We ran r²SCAN on monoclinic LiMnI$_4$ (P2/m) and found that its calculated electronic band gap is 0.00 eV.

When monoclinic ZrTiVS$_6$ (Cm) (using the ZrTiVSe$_6$ cell parameters) is calculated with LDA, the D(E) averaged from about 0.2 eV below to about 0.2 eV above E$_F$ is 0.473 states/eV per atom, the spin polarisation near the Fermi level is 98.94 % and the maximum site-projected spin moment is 1.198 μ_B.

When orthorhombic HMnOI (Pmc2$_1$) is calculated with DSH, the maximum site-projected spin moment is 4.681 μ_B.

We ran MS2 on V3InN (Pm-3m) and found that its D(E) averaged from about 0.2 eV below to about 0.2 eV above E$_F$ is 1.316 states/eV per atom.

When monoclinic Ti$_4$Mo$_3$ (C2/m) is calculated with SevenNet-l3i5 (machine-learned potential), the heat of formation is -0.19 eV per atom.

We ran PBEsol on trigonal BaLa$_2$Se$_3$ (P$\bar{3}$m1) and found that its elastic stiffness constant C$_{33}$ is 91.38 GPa, its elastic stiffness constant C$_{44}$ is 51.67 GPa, its Poisson's ratio from the Hill-averaged bulk and shear moduli is 0.281, its longitudinal sound speed in the polycrystalline material is 4.144 km s⁻¹, its polycrystalline transverse sound velocity is 2.288 km s⁻¹ and its elastic Debye temperature θ$_D$ is 245.9 K.

We ran HSE06 on orthorhombic InB$_2$N$_2$As (Fmm2) and found that its calculated electronic band gap is 0.53 eV.

When hexagonal Cu$_3$Sn (P6$_3$/mmc) is calculated with r²SCAN, the atomic volume is 14.1 Å³ per atom. Measurements on Cu3Sn (Cmcm) find a volume of 14.27 Å³/atom (293 K, diffraction).

When monoclinic ordered Hf$_{0.5}$Zr$_{0.5}$Si$_2$C$_3$ (Cm) (under biaxial strain of +2% in the (001) plane, other dimensions fixed) is calculated with HSE06, the electron effective mass is 0.34 m_e.

When tetragonal CuPtNiGa (P4/nmm) is calculated with HSE06, the heat of formation is -0.34 eV per atom.

We ran r²SCAN on YWAs3 (P21/m) and found that its mean radius of the first coordination shell around the arsenic site is 2.466 angstrom.

When BeZnSe2 (Cm) (-0.8% uniaxial strain along [010]) is calculated with PET-OMat-S (machine-learned potential), the elastic strain energy is 0.419 meV atom⁻¹ and the applied uniaxial stress (σ > 0 for tension) is -0.805 GPa.

When tetragonal Pd$_8$CuAuIn$_6$ (I4/mmm) is calculated with PBEsol, the atomic volume is 16.4 Å³ per atom.

When orthorhombic Ba$_5$ZnCd$_5$ (Amm2) (under biaxial strain of +1% in the (001) plane) is calculated with HSE06, the calculated electronic band gap is 0.00 eV.

We ran r²SCAN on a nanosheet of ordered HfSe$_{0.75}$Te$_{1.25}$ (both in-plane lattice constants changed by +0.75%) and found that its mean NN distance is 2.762 angstrom, its out-of-plane distance between the outermost atoms is 3.611 angstrom, its min. Se–1NN distance is 2.666 angstrom and its largest Se–ligand distance in the first coordination shell is 2.681 angstrom.

When tetragonal UPt$_2$In (I4/mmm) (under biaxial strain of +3% in the (001) plane, other dimensions fixed) is calculated with r²SCAN, the net spin moment is 0.00 μB per atom.